Simulation summary

At the PBE level, hcp ruthenium (at 4 GPa) shows a volume of 14 Å^3/atom. In experiments on Ru (P63/mmc) at ambient pressure, the volume is 13.57 Å³/atom (diffraction).
At the PET-MAD-S 1.6 (machine-learned potential) level, Sn3Si5 (space group Cm) shows a volume of 25 Å^3/atom.